First-principles data

Task: estimate the PET-OMat-S (machine-learned potential) result for MoW (Cmme).
Answer: formation energy per atom 0.00 eV/atom

Task: estimate the LDA result for an isolated sheet of Bi2SeTe2 (R3m) (1 layer).
Answer: calculated band gap 1.00 eV
As measured, bulk Bi2SeTe2 (kawazulite, rhombohedral tetradymite-type, R-3m) has a band gap of 0.3 eV (single crystal, 295 K, infrared reflectance with Kramers-Kronig analysis).

Q: What does PET-OMat-S (machine-learned potential) give for a neutral P vacancy (site 1 of 2) in Ga3In3P2Sb4 (P2) (24-atom cell, from the pure elements)?
A: The E_f is 1.63 eV.

Q: What does LDA give for CsHgSSbSe2 (Cmc21)?
A: The electron band mass is 0.21 m_0.

Q: What does rigid-ion Morse (force field) give for a (100)-oriented Mg5O6Zn surface (C2/m) (6.3 Å film)?
A: The E_surf is 1.10 J/m2.

Q: What does PBEsol give for a (11-20)-oriented AlGaN2 surface (P3m1) (9.4 Å film)?
A: The E_vac − E_CBM is 3.54 eV.

Q: What does PBEsol give for a (010)-oriented NiPdSi2 surface (Pmn21) (5.4 Å film)?
A: The average nearest-neighbour interatomic distance is 2.326 Å, the slab thickness between the outermost nuclei is 4.207 Å and the min. internuclear distance is 2.259 Å.

Task: estimate the SevenNet-l3i5+D3(BJ) (machine-learned potential) result for Sn substituting for Ga in InGaSe2 (P63mc) (under -1.5% of biaxial strain in the (0001) plane, 1 in 8).
Answer: substitution energy E_sub 0.38 eV

Q: What does HSE06@PBE give for an isolated sheet of 3R-molybdenum disulfide (R3m) (4 layers) (remark: doubtful)?
A: The E_vac − E_CBM is 3.81 eV.
When MoS2 (P63/mmc) is measured, the electron affinity is 4 eV.

Task: estimate the PBEsol result for yttrium niobate (P21).
Answer: a-axis lattice constant 5.155 Å, lattice parameter b 5.167 Å, lattice parameter c 5.328 Å, mass density 5.809 g/cc, average nearest-neighbour interatomic distance 2.007 Å and angle β between the conventional lattice vectors a and c 98.06 degrees
In experiments on YNbO4 (C2/c), the density is 5.52 g/cm³.

Task: estimate the BLYP result for half-Heusler HfCoBi (F-43m).
Answer: calculated largest energy gap near the Fermi level 1.072 eV and calculated HOMO-LUMO energy gap ΔE_HL 1.072 eV

Task: estimate the AM05 result for GeN8Si2SnZr2 (Pm).
Answer: calculated band gap 1.74 eV

Q: What does LDA give for an isolated sheet of HfSe2Te2Zr (Pm) (2 layers) (remark: doubtful)?
A: The work function φ is 5.19 eV.

Task: estimate the PBEsol result for a (110)-oriented Al2AsP surface (Pmn21) (6.8 Å film).
Answer: E_vac − E_CBM 3.96 eV

Q: What does PBEsol give for a (100)-oriented o-hafnium oxide surface (Pca21) (7.8 Å film)?
A: The ionization potential is 3.91 eV.

Task: estimate the PBEsol result for a (001)-oriented MoSi6W2 surface (Fmmm) (6.8 Å film).
Answer: E_surf 2.56 J/m2

Q: What does PBEsol+D3(BJ) give for RbAgIn2Br8 (P-1)?
A: The formation energy per atom is -1.22 eV/atom.

Task: estimate the LDA result for Sn incorporated on the Sb sublattice in O3PbS3Sb2 (Cm) (1 in 6).
Answer: M_tot per cell 0.999 μ_B and maximum atom-resolved spin moment 0.235 μ_B

Q: What does PBEsol+U give for Fe incorporated on the Mn sublattice in MgMnO2 (C2/m) (1 in 8)?
A: The M_tot per cell is 1 μ_B and the maximum atom-resolved spin moment is 4.595 μ_B.

Q: What does HSE06@PBE give for an isolated sheet of MoSSe (under +1% of biaxial strain in its plane)?
A: The calculated largest energy gap near the Fermi level is 2.156 eV and the calculated HOMO-LUMO energy gap ΔE_HL is 2.156 eV.

Task: estimate the SevenNet-l3i5 (machine-learned potential) result for Al3NiPtTi (Amm2) (remark: doubtful: it relaxed to a cell whose proportions differ from the given one's by over 8%).
Answer: Voigt–Reuss–Hill shear modulus 44.03 GPa, VRH Young's modulus 119.9 GPa, Hill-averaged Poisson ratio 0.362, longitudinal acoustic velocity (polycrystalline average) 5.223 km/s, polycrystalline transverse sound velocity 2.431 km/s and Debye temperature Θ_D from the average sound velocity 336.4 K

Task: estimate the r²SCAN result for the (11-20) surface of 15R-ZnS (R3m) (5.7 Å film) (remark: doubtful: it includes the strain energy of another functional's geometry).
Answer: E_surf 0.57 J/m2

Task: estimate the CHGNet 0.3.0+D3(BJ) (machine-learned potential) result for HfO10W2Zr (P1).
Answer: volume per atom 12.6 A^3/atom

Task: estimate the PBEsol result for BiSbTe4 (C2/m).
Answer: formation energy per atom -0.06 eV/atom